Calculated properties

orthorhombic GeTe, +2.25% shear strain between [001] and [010]; rev-vdW-DF2; mean NN distance 2.869 angstrom; minimum first-shell coordination distance d_min of Ge 2.869 angstrom; distance from Ge to its farthest first-shell neighbor 3.210 angstrom
trigonal MgB₂F₈ [P3̄m1, No. 164]; DFT-HSE06; theoretical smallest valence-to-conduction band gap at the same k-point 10.58 eV
tetragonal ordered Sc₀.₆Al₀.₄N [I4/mmm, No. 139]; DFT-PBE; single-crystal elastic constant C44 181.7 GPa
rhombohedral ordered In₀.₆Sc₀.₄N [R3̄m, No. 166]; DFT-PBEsol; arithmetic mean of the Voigt and Reuss shear moduli 110.2 GPa; VRH-averaged elastic modulus E 276.8 GPa; single-crystal elastic constant C11 367.2 GPa; single-crystal elastic constant C12 109.4 GPa; single-crystal elastic constant C13 98.83 GPa
D019 Fe3Ge [P63/mmc]; DFT-PBE; calculated density 8.222 g/cm^3; mean NN distance 2.523 angstrom; a-axis length 5.147 angstrom; c-axis length 4.228 angstrom; average distance from the Fe site to its 12 nearest neighbors 2.575 angstrom; vs measured: a = 5.169, c = 4.222 Å (diffraction)
orthorhombic Ga₂AlP₃ [Cmc2₁, No. 36], +1.6% biaxial strain in the (100) plane; HSE06@PBE; theoretical E_gap 2.15 eV
orthorhombic KI [Cmcm, No. 63]; DFT-r2SCAN; calculated density 3.276 g/cm^3; mean NN distance 3.520 angstrom; a-axis length 4.524 angstrom; b 13.45 angstrom; c-axis length 5.532 angstrom; average distance from the K site to its 7 nearest neighbors 3.666 angstrom; vs measured: KI (Fm-3m): density = 3.13 g/cm³ (theoretical density)
rhombohedral KLuF₄ [R3̄m, No. 166]; DFT-PBEsol (remark: without LO-TO splitting); ω_max(Γ) 473 cm⁻¹
zinc-blende CdSe [F-43m]; DFT-PBE (remark: without LO-TO splitting); ω_max(Γ) 156 cm⁻¹; vs measured: zone-centre TO phonon = 169 cm⁻¹ (zincblende, 300 K)
rhombohedral Li₂SbNbO₆ [R3, No. 146]; revPBE; enthalpy of formation -1.92 eV atom⁻¹
tetragonal ordered Sc₀.₇₅Ga₀.₂₅N [P4/mmm, No. 123], on the lattice of Sc3InN4; HSEsol; theoretical smallest valence-to-conduction band gap at the same k-point 1.353 eV
trigonal Ru₂Ge₃ [P3̄m1, No. 164]; DFT-PBEsol; density of states N(E) averaged over approximately E_F ± 0.2 eV 0.532 states/eV per atom
orthorhombic CoNi₂Sn₆ [Immm, No. 71]; DFT-PBEsol; density of states N(E) averaged over approximately E_F ± 0.2 eV 0.403 states/eV per atom
tetragonal CsCuVN₂ [P4̄m2, No. 115], on the lattice of RbCuVN2; DFT-r2SCAN; total magnetic moment per atom 0.20 μ_B/atom
trigonal ordered InSe₀.₇₅S₀.₂₅ [P3m1, No. 156]; PBE+D3; frequency of the lowest Γ-point optical mode (negative values denote imaginary frequencies) 20.84 cm⁻¹
fluorite-type MgF₂, -3% uniaxial strain along [110]; PET-OMAD-S (machine-learned potential) (remark: without LO-TO splitting); ω_max(Γ) 398 cm⁻¹; vs measured: unstrained MgF2 (P42/mnm): highest zone-centre phonon = 515 cm⁻¹ (polarized Raman scattering at room temperature)
tetragonal Ge₂SiN₄ [I4̄2d, No. 122], -2.4% biaxial strain in the (001) plane; HSE06@PBE; theoretical smallest valence-to-conduction band gap at the same k-point 4.344 eV
rhombohedral MgSiN₂ [R3m, No. 160]; PW91; average volume per atom 11.2 Å³ per atom
Sc2InAlO6 [R3]; DFT-PBE; average volume per atom 11.4 Å³ per atom
monoclinic InCu₃O₂ [P2, No. 3], +3.6% biaxial strain in the (001) plane; B3LYP; theoretical E_gap 1.05 eV
trigonal MgZn₅O₆ [P31m, No. 157]; DFT-PBE; a-axis length 5.694 angstrom; c-axis length 5.285 angstrom; calculated density 5.005 g/cm^3; mean NN distance 1.996 angstrom
monoclinic ordered Y₃In₀.₅Ga₀.₅N₄ [C2/m, No. 12], +1.6% uniaxial strain along [010]; DFT (LDA); distance from In to its farthest first-shell neighbor 2.370 angstrom; strain averaged over the two transverse directions -0.424 %
ordered W₀.₅Mo₀.₅Se₂, 2D form, -1.6% biaxial strain in its plane; optB86b-vdW; directionally averaged hole effective mass (harmonic mean) 0.560 mₑ
monoclinic ordered Sn₀.₇₅Ge₀.₂₅O₂ [P2, No. 3]; DFT-PBEsol; average volume per atom 11.3 Å³ per atom
cubic La₂FeTiS₆ [Fm3̄m, No. 225]; WC (remark: doubtful); density of states N(E) averaged over approximately E_F ± 0.2 eV 0.231 states/eV per atom
ordered Sn₀.₅Ge₀.₅Bi₂Te₄, 2D form; SCAN; theoretical smallest valence-to-conduction band gap at the same k-point 0.575 eV
Eu2FeF6 [Cmce]; PBE+U; enthalpy of formation -3.60 eV atom⁻¹
monoclinic ordered NaTa₀.₅Nb₀.₅O₃ [Pm, No. 6]; DFT-PBEsol; enthalpy of formation -2.63 eV atom⁻¹
monoclinic Ga₆AsSb₅ [Cm, No. 8], +1% biaxial strain in the (001) plane; DFT-r2SCAN; distance from Ga to its farthest first-shell neighbor 2.688 angstrom; out-of-plane strain normal to (001) -0.481 %
W4Se5Te3 [Cm], -0.8% biaxial strain in the (100) plane; PET-OMAD-S+D3(BJ) (machine-learned potential); E_strain 1.828 meV per atom; mean in-plane stress σ_∥ (positive = tensile) -1.771 GPa
ScInN2 [R-3m], +2% biaxial strain in the (0001) plane; MACE-MPA-0 (machine-learned potential); average volume per atom 12.5 Å³ per atom
KTlCl2 [P-3m1], on the lattice of KTlBr2; PW91; theoretical E_gap 3.69 eV